Simulation summary

Crystal & Space group & Method & Average volume per atom [Å³/atom] & measured \\
\hline
matteuccite (NaH3SO5) & - & MACE-MPA-0 (machine-learned potential) & 12 & volume = 10.83 Å³/atom (diffraction) \\
CuAgO & No. 67 & DFT-PBE & 16 & - \\
ordered ScAl0.5Ga1.5 & No. 166 & DFT (r2SCAN) & 17 & - \\
InGaAl2O6 & No. 8 & MACE-MPA-0 (machine-learned potential) & 11 & - \\
ZnGeN2 & No. 14 & DFT-PBE & 12 & ZnGeN2 (Pna21): volume = 11.40 Å³/atom (diffraction) \\
face-centered cubic Ni & - & MACE-MPA-0 (machine-learned potential) & 11 & volume = 10.94 Å³/atom (293 K, diffraction) \\
GeGa2Te4 & No. 160 & rVV10 & 29 & - \\
Ga3AlP3Sb & No. 25 & GFN1-xTB (tight binding) & 23 & - \\